Simulation summary

Crystal  Space group  lab value  Functional  Volume [Å³/atom]
Ge38Sb7PI8  R3  -  HSEsol  23
triclinic Gd2Mo4O15  P-1, triclinic  volume = 15.09 Å³/atom (296 K, diffraction)  r2SCAN+U  15
orthorhombic NaMgVO4  Pnma, orthorhombic  -  r2SCAN+U  12
D022 VNi3  -  volume = 11.31 Å³/atom (diffraction)  r2SCAN meta-GGA  11
Sr16Ni15FeO48  Cm  -  r2SCAN+U  12
orthorhombic CaCu2Al5  Immm, orthorhombic  -  r2SCAN meta-GGA  17
cubic TiMoRe2  Fm-3m, cubic  -  r2SCAN+rVV10  15
cubic BaSrBiInO6  F-43m, cubic  -  r2SCAN meta-GGA  15